{"formula": "monoclinic In2CuSn", "sg": "C2/m, #12", "case": "1.5 GPa", "xc": "PBEsol+D3(BJ)", "density of electronic states g(E) within roughly 0.2 eV on either side of the Fermi level [states/eV per atom]": 0.375, "average v_F [10⁵ m/s]": 11.46}
{"formula": "cubic K2AuInBr6", "sg": "Fm-3m, #225", "xc": "HSEsol", "computed E_g [eV]": 0.0}
{"formula": "orthorhombic Cr4OTe3Cl4", "sg": "Pmm2, #25", "xc": "DFT (r2SCAN)", "remark": "doubtful: it includes the strain energy of another functional's geometry", "formation enthalpy [eV atom⁻¹]": -0.9}
{"formula": "orthorhombic ordered AlP0.75As0.25", "sg": "Amm2, #38", "case": "-1.2% uniaxial strain parallel to [010]", "xc": "DFT-PBEsol", "hole effective mass (harmonic mean over directions) [m_0]": 0.325, "E(ε) − E(0) [meV atom⁻¹]": 1.135, "stress along the uniaxial loading direction (positive for tension) [GPa]": -1.449}
{"formula": "trigonal Hf3V2Se10", "sg": "P-3m1, #164", "xc": "PBE+D3(BJ)", "net magnetization [μ_B/atom]": 0.1}
{"formula": "TmV4Ni5In2", "sg": "P4/mbm", "xc": "DFT-PBE", "formation enthalpy [eV atom⁻¹]": -0.1}
{"formula": "hexagonal ordered YIn0.5Ga0.5O3", "sg": "P-6m2, #187", "xc": "DFT-PBEsol", "Debye temperature Θ_D from the average sound velocity [K]": 471.7}
{"formula": "orthorhombic LiAgCl2", "sg": "Pmn2_1, #31", "xc": "DFT (r2SCAN)", "speed of sound (shear waves, polycrystal) [km/s]": 1.181, "Debye temperature Θ_D from the average sound velocity [K]": 139.9}
{"formula": "Al2PAs", "sg": "R3m", "case": "+1.5% biaxial strain in the (0001) plane", "xc": "DFT (r2SCAN)", "E(ε) − E(0) [meV atom⁻¹]": 5.447, "mean biaxial stress (tension positive) [GPa]": 2.670}
{"formula": "Sr2FeO3Cl", "sg": "P4/nmm", "case": "-3% uniaxial strain along [110]", "xc": "PET-OMat-S (machine-learned potential)", "volume [Å^3/atom]": 16, "observed": "unstrained Sr2FeO3Cl (P4/nmm): volume 15.72 Å³/atom (diffraction)"}
{"formula": "tetragonal La2AlRuO6", "sg": "P4/mmm, #123", "xc": "DFT (LDA)", "mass density [g/cm³]": 7.464, "average distance from each atom to its closest neighbor [Å]": 2.042, "lattice parameter along the a axis [Å]": 3.824, "lattice constant c [Å]": 7.634, "⟨d_NN⟩ (Al site, 6-fold coordination) [Å]": 1.884}
{"formula": "tetragonal Ti2ZnN2", "sg": "P4mm, #99", "xc": "PET-OMAD-S (machine-learned potential)", "formation enthalpy [eV atom⁻¹]": -0.9}